DD-r²SCANH with spin-orbit coupling predicts that PbLi$_{10}$Si$_2$O$_{10}$ [C2/m] has a calculated E$_{gap}$ of 5.35 eV.
r²SCAN+rVV10 predicts that ScAcO$_3$ [R3m] has a calculated E$_{gap}$ of 3.46 eV.
DD-RSH-CAM with spin-orbit coupling gives wurtz-stannite CdLi$_2$SiS$_4$ a calculated E$_{gap}$ of 4.77 eV. In experiments on it, the band gap is 3.76 eV.
r²SCAN+rVV10 predicts that Pt$_2$NaSe$_3$ [R$\bar{3}$m] has a calculated E$_{gap}$ of 0.77 eV.
r²SCAN+rVV10 gives PaRbCl$_6$ [R$\bar{3}$] a calculated E$_{gap}$ of 2.92 eV.
DFT (PBEsol) gives Ir$_4$Rh$_4$Mg [I4/mmm] a calculated E$_{gap}$ of 0.00 eV.
G0W0 with spin-orbit coupling predicts that Pb$_2$BaS$_3$ [Immm] has a calculated E$_{gap}$ of 1.79 eV.
r2SCAN meta-GGA predicts that NaRbSiF$_6$ [F$\bar{4}$3m] has a calculated E$_{gap}$ of 7.79 eV.
DD-r²SCANH with spin-orbit coupling predicts that CdAg$_2$GeO$_4$ [Pmn2$_1$] has a calculated E$_{gap}$ of 1.87 eV.
r²SCAN+D4 gives beta-ZrNCl a calculated E$_{gap}$ of 2.07 eV. In experiments on it, the band gap is 3.0 eV.
HSE06 hybrid DFT gives TlPb2Ta3O10 [P4/mmm] a calculated E$_{gap}$ of 3.13 eV.
HSE06 hybrid DFT gives Tl2GeI4 [P-62m] a calculated E$_{gap}$ of 2.33 eV.
DD-r²SCANH with spin-orbit coupling gives chalcopyrite GaCuS$_2$ a calculated E$_{gap}$ of 2.23 eV. Experimentally, it has a band gap of 2.38 eV (chalcopyrite, 298 K).
DD-r²SCANH with spin-orbit coupling gives Zn$_2$NH$_2$F$_3$ [Pnma] a calculated E$_{gap}$ of 6.24 eV.
HSE06 hybrid DFT gives VMoO$_6$H [P1] a calculated E$_{gap}$ of 3.52 eV.
HSE06 hybrid DFT gives Ag$_3$KSe$_2$ [C2/m] a calculated E$_{gap}$ of 0.78 eV. As measured, it has an optical gap of 1.0 eV (roughly, an indirect gap, at an unstated temperature, by UV–vis spectroscopy).